Simulation summary

ordered Sn0.5Si0.5O2 (P2/c)
functional: PBEsol
computed minimum vertical band gap: 2.667 eV

Pb6S3SeTe2 (C2/m)
functional: WC
computed minimum vertical band gap: 0.474 eV

In2BiSbS6 (Pmn21), +1.5% biaxial strain in the (100) plane
functional: GW (G0W0@HSE06)
computed minimum vertical band gap: 2.794 eV

AlInPSb (R3m)
functional: r2SCAN0
computed minimum vertical band gap: 1.166 eV

Ge2H6KNa (Pm)
functional: r2SCAN
computed minimum vertical band gap: 2.577 eV

TeOH2 (Pca21)
functional: DD-r2SCANH+SOC
computed minimum vertical band gap: 2.327 eV

Li2LaGaO4 (I-42m)
functional: HSEsol
computed minimum vertical band gap: 6.087 eV
harmonic average of the effective mass of holes over crystal directions: 1.677 m_e
polycrystalline shear modulus in the Voigt-Reuss-Hill approximation: 55.43 GPa
modulus of elasticity (Hill average): 145.1 GPa
stiffness matrix element C11: 255.3 GPa
stiffness matrix element C12: 83.80 GPa

monoclinic bismuth oxide, at 10 GPa
functional: DD-RSH-CAM
computed minimum vertical band gap: 3.615 eV
lab value: Bi2O3 (β, tetragonal, P-421c) at ambient pressure: band gap = 2.58 eV

Li3HF2 (P-3m1)
functional: MS0
computed minimum vertical band gap: 6.489 eV

ordered In0.25Ga0.75As (Pmm2), +1% biaxial strain in the (010) plane
functional: HISS
computed minimum vertical band gap: 1.294 eV
energy difference ΔE with respect to the unstrained lattice: 2.393 meV/atom
average of the two in-plane principal stresses (tension taken as positive): 1.598 GPa
lab value: In0.25Ga0.75As (alloy, F-43m): band gap = 1.18 eV (film, strained on GaAs, optical measurement)

BeBrCl3Cu2 (Cm), -2.4% biaxial strain in the (010) plane
functional: HSE06
computed minimum vertical band gap: 3.883 eV
energy difference ΔE with respect to the unstrained lattice: 4.055 meV/atom
average of the two in-plane principal stresses (tension taken as positive): -1.217 GPa

AsBa2O6Ta (Fm-3m)
functional: WC
computed minimum vertical band gap: 2.304 eV

LiYSe2 (P4/mmm)
functional: WC
remark: doubtful: the gap is so narrow that the bands may be crossed or inverted
computed minimum vertical band gap: 0.205 eV

Ca3O8P2 (C2/m)
functional: HSE06
computed minimum vertical band gap: 7.491 eV

AlBP2 (Pmn21)
functional: HSE06
computed minimum vertical band gap: 1.405 eV

ScGaAl2N4 (P3m1)
functional: HSE06
computed minimum vertical band gap: 4.348 eV

Ca3GeO (Imma), +2.25% biaxial strain in the (001) plane, other dimensions held
functional: PBEsol
remark: doubtful: the gap is so narrow that the bands may be crossed or inverted
computed minimum vertical band gap: 0.060 eV
lab value: unstrained Ca3GeO (Imma): band gap = 0.8 eV (powder, diffuse reflectance)

zinc molybdate (ZnMoO4) (P2/c), -1.5% uniaxial strain along [001]
functional: LDA+U
computed minimum vertical band gap: 2.759 eV
lab value: unstrained ZnMoO4 (wolframite, P2/c): band gap = 3.22 eV

Li2Se5Sr2Th (C2/m)
functional: r2SCAN
computed minimum vertical band gap: 1.988 eV

ordered GaAs0.5Sb0.5 (P-4m2)
functional: B1WC
computed minimum vertical band gap: 0.731 eV
lab value: GaAs0.5Sb0.5 (alloy, F-43m): band gap = 0.81 eV

Ba2H2Se (P-3m1), at 8 GPa
functional: HSE06
computed minimum vertical band gap: 2.861 eV

AlGa3GeO8 (Cm)
functional: HSE06
computed minimum vertical band gap: 4.633 eV

GeO4Ti (I-4m2), -1% biaxial strain in the (001) plane
functional: M06
computed minimum vertical band gap: 4.815 eV

Ag2CdS4Si (Pmn21), +1.6% biaxial strain in the (010) plane
functional: r2SCAN+D4
computed minimum vertical band gap: 1.516 eV
lab value: unstrained Ag2CdS4Si (Pmn21): band gap = 2.56 eV (powder, diffuse reflectance)